PBEsol predicts that Sr2MnGaO5 (space group Ima2) has a density of states N(E) averaged over approximately E_F ± 0.4 eV of 0.079 states/eV per atom, a spin polarization near E_F of 98.74 % and a largest atomic spin magnetic moment of 3.319 μB. Measurements on it find an ordered moment of 3.16 μB (for Mn, neutron powder diffraction). MACE-MPA-0 (machine-learned potential) gives Pd3Cu7 (space group C2/m, monoclinic) (remark: without LO-TO splitting) a highest-frequency Γ mode without LO–TO splitting of 225 cm-1. r2SCAN50 gives Y substituting for Hf in MnHfF6 (space group Fm-3m) (1 in 4) (remark: doubtful: the cell's symmetry or starting geometry may have kept it from a lower structure) a calculated HOMO-LUMO gap of 0.000 eV. optPBE-vdW gives a neutral selenium-on-sulfur antisite (SeS) (next to 2 Ta and 1 W) in Ta3WS6Se2 (space group Imm2, orthorhombic) (24-atom cell, from the pure elements) (remark: doubtful: it includes the strain energy of another functional's geometry) a formation energy E_f of 0.67 eV. rVV10 predicts that an atomically thin sheet of HfZr3Se8 (space group R-3m, rhombohedral) (1 layer) has an energy of cleavage of 0.35 J m-2. r²SCAN predicts that a neutral Ga vacancy (site 2 of 2) in InGa2Al3P6 (space group P3m1) (48-atom cell) has a mean outward displacement of first-shell atoms from the defect site of -0.003 angstrom and a displacement d_max of the most displaced host atom of 0.056 angstrom. HSE12s gives the (11-20) surface of FePt2Au (space group R-3m) (5.5 Å film) a calculated electronic band gap of 0.00 eV. TM gives Si7C3Ge4 (space group Cm, monoclinic) a density of states N(E) averaged over approximately E_F ± 0.4 eV of 0.092 states/eV per atom. HSE12 predicts that a neutral aluminum-on-yttrium antisite (AlY) (next to 5 Al, 6 Y and 4 Zn) in Y3Zn2Al3 (space group Cmcm, orthorhombic) (48-atom cell) has a density of states N(E) averaged over approximately E_F ± 0.4 eV of 0.430 states/eV per atom. HSE06 gives Au substituting for Cu (site 1 of 2) in LaCu6In6 (space group C2/m) (1 in 12) a density of states N(E) averaged over approximately E_F ± 0.4 eV of 0.215 states/eV per atom. PBEsol gives a LaZnAl(110) slab (space group C2/m, monoclinic) (7.9 Å film) a density of states N(E) averaged over approximately E_F ± 0.2 eV of 0.865 states/eV per atom. r²SCAN gives a SrZn2P2(11-20) slab (space group P-3m1, trigonal) (6.1 Å film) an electron affinity χ of 2.89 eV.